Calculated properties

PET-OMat-S (machine-learned potential) predicts that RuCo3NiSi10 (Cm) (-1% [010] uniaxial strain) has a volume of 13.3 Å³/atom.
DFT-PBE gives LiCuCl2 (P4/mmm) a volume of 17.0 Å³/atom.
DFT-PBE predicts that vanadium dioxide(B) (C2/m) (biaxially strained by +0.8% in the (001) plane) has a volume of 11.5 Å³/atom. In experiments on unstrained VO2 (C2/m), the volume is 11.42 Å³/atom (diffraction).
DFT-PBEsol predicts that monoclinic cesium hydrogen sulfate (-0.8% [100] uniaxial strain) has a volume of 16.2 Å³/atom. When unstrained CsHSO4 (P21/c) is measured, the volume is 16.31 Å³/atom (diffraction).
rSCAN predicts that tin (Sn) (Pm-3m) has a volume of 28.6 Å³/atom. When Sn (I41/amd) is measured, the volume is 27.05 Å³/atom (diffraction).
DFT-PBEsol gives VTa (R-3m) a volume of 16.0 Å³/atom.
DFT-PBE predicts that CuAl (P-6m2) (-1.5% uniaxial strain along [0001]) has a volume of 13.7 Å³/atom. Experiment gives unstrained CuAl (C2/m) a volume of 14.03 Å³/atom (diffraction).
DFT-PBEsol predicts that Fe6CuSn4 (R-3m) (at 5 gigapascals) has a volume of 14.4 Å³/atom.
PET-OMat-S (machine-learned potential) predicts that alpha-pentatantalum trisilicide (I4/mcm) (biaxially strained by +1.6% in the (001) plane) has a volume of 16.4 Å³/atom. When unstrained Ta5Si3 (I4/mcm) is measured, the volume is 15.44 Å³/atom (diffraction).
SevenNet-l3i5 (machine-learned potential) gives Cu3CSe (Pmmm) (+1% uniaxial strain along [100]) a volume of 14.1 Å³/atom.
DFT-PBE gives Zr6VTe2 (P-62m) a volume of 21.8 Å³/atom.
LAK gives SrPbRu2O6 (P4/mmm) a volume of 12.8 Å³/atom.
DFT-PBEsol predicts that ordered W0.5Mo0.5N (P6_3/mmc) (biaxially strained by +1.5% in the (0001) plane) has a volume of 10.1 Å³/atom.
rev-vdW-DF2 predicts that MoSeTe (P-3m1) (+1.2% biaxial strain in the (0001) plane) has a volume of 23.3 Å³/atom.
PET-MAD-S 1.6 (machine-learned potential) predicts that WMo2N3 (C2/m) has a volume of 10.0 Å³/atom.
SevenNet-0 (machine-learned potential) gives Zn4InScO7 (P6_3/mmc) a volume of 12.8 Å³/atom.